Compound  Symmetry  System  Method  Remark  Result  experiment
TiVO4  P21/c  -1.5% biaxial strain in the (001) plane  HSE  -  magnetic moment per atom 0.17 Bohr magnetons per atom  -
In3GaO6  R3  -  GGA-PBE  -  heat of formation -1.59 eV atom⁻¹  -
ordered Sn0.125Ge0.875  P3m1  +3% biaxial strain in the (0001) plane  GFN1-xTB (tight binding)  -  energy relative to the unstrained structure 15.44 meV per atom; half-trace of the in-plane stress tensor (compression negative) 3.188 GPa  -
Ag2HgGe  F-43m  on the lattice of Ag2HgSn  revTPSS  -  theoretical band gap 0.00 eV  -
PtPdNi2Si4  Pm  -1% biaxial strain in the (010) plane  DFT-LDA  -  D(E) averaged from about 0.2 eV below to about 0.2 eV above E_F 0.309 states/eV per atom; energy relative to the unstrained structure 1.695 meV per atom; half-trace of the in-plane stress tensor (compression negative) -1.881 GPa  -
Fe3C2  Pnma  -  MACE-MPA-0 (machine-learned potential)  -  K_0 159 GPa  -
Ca3PbF8  Cmmm  -1.5% biaxial strain in the (001) plane  GGA-PBEsol  -  energy relative to the unstrained structure 2.664 meV per atom; half-trace of the in-plane stress tensor (compression negative) -2.064 GPa  -
ZrPCl  P3m1  +0.8% biaxial strain in the (0001) plane  PBE+D3(BJ)  -  lattice parameter a 3.691 angstrom; lattice constant c 5.900 angstrom; density ρ 3.760 g/cm³; mean nearest-neighbour distance 2.581 angstrom; minimum distance from Zr to its nearest neighbors 2.509 angstrom; longest Zr bond length in the first coordination shell 2.724 angstrom  -
ScCo3B2  P6/mmm  -  MACE-MPA-0 (machine-learned potential)  -  V/N 10.1 Å3/atom  volume 10.27 Å³/atom (diffraction)
YTaO4  P-4m2  at 12 GPa  GGA-PBEsol  -  V/N 10.7 Å3/atom  YTaO4 (P2/c) at ambient pressure: volume 12.21 Å³/atom (diffraction)
CaMnTe2  C2/m  -  r²SCAN  doubtful: it includes the strain energy of another functional's geometry  heat of formation -1.18 eV atom⁻¹  -
wurtzite CdS  P63mc  +2% biaxial strain in the (0001) plane  GGA-PBEsol  doubtful  mean electronic dielectric constant ε_∞ 6.321; zero-frequency electronic refractive index (directional average) 2.514  unstrained CdS (P63mc): refractive index 2.44; unstrained CdS (hexagonal, P63mc): electronic permittivity 5.3 (298 K)
PbO  -  sheet  HSE  -  theoretical band gap 3.37 eV  -
InTe  I4/mcm  +3% biaxial strain in the (001) plane  r²SCAN  -  lowest zone-center optical phonon frequency (negative if imaginary) -32.81 1/cm  -
ordered Cd0.5Zn0.5O  Pmc21  +1% uniaxial strain along [001]  RPBE  -  energy relative to the unstrained structure 0.422 meV per atom; uniaxial stress (tension positive) 0.969 GPa  -
AuCuCo2As2  P-4m2  -  GGA-PBE  -  D(E) averaged from about 0.2 eV below to about 0.2 eV above E_F 0.822 states/eV per atom  -
SrZrNi4P4  C2/m  at 9 GPa  GGA-PBEsol  -  lattice parameter a 9.934 angstrom; unit-cell edge length b 3.743 angstrom; lattice constant c 7.535 angstrom; density ρ 6.879 g/cm³; mean nearest-neighbour distance 2.316 angstrom; minimum distance from Ni to its nearest neighbors 2.166 angstrom  -
rhombohedral WS2  -  -2% biaxial strain in the (10-10) plane  SevenNet-l3i5+D3(BJ) (machine-learned potential)  -  lowest zone-center optical phonon frequency (negative if imaginary) 241.0 1/cm  -
SiO2  P6522  +0.75% uniaxial strain along [0001]  GGA-PBEsol  -  average lateral strain -0.256 %  -
ZrVC2  R-3m  -1.2% uniaxial strain along [11-20]  GGA-PBE  -  theoretical band gap 0.00 eV  -
ReSTe  R3m  -  optB88-vdW  -  D(E) averaged from about 0.2 eV below to about 0.2 eV above E_F 0.726 states/eV per atom; average band velocity magnitude at E_F 3.577 10⁵ m/s; Voigt–Reuss–Hill shear modulus 29.70 GPa; Young's modulus E in the Hill approximation 74.59 GPa; C11 135.2 GPa; C12 26.06 GPa  -
ordered Hf0.5Ti0.5NbO4  Pm  +1.2% uniaxial strain along [100]  r²SCAN  -  V/N 11.7 Å3/atom  -
Cr3MoO12  P4  -  r²SCAN  -  theoretical band gap 0.00 eV  -
NbW  R-3m  -  GGA-PBE  doubtful: it includes the strain energy of another functional's geometry  heat of formation 0.42 eV atom⁻¹  -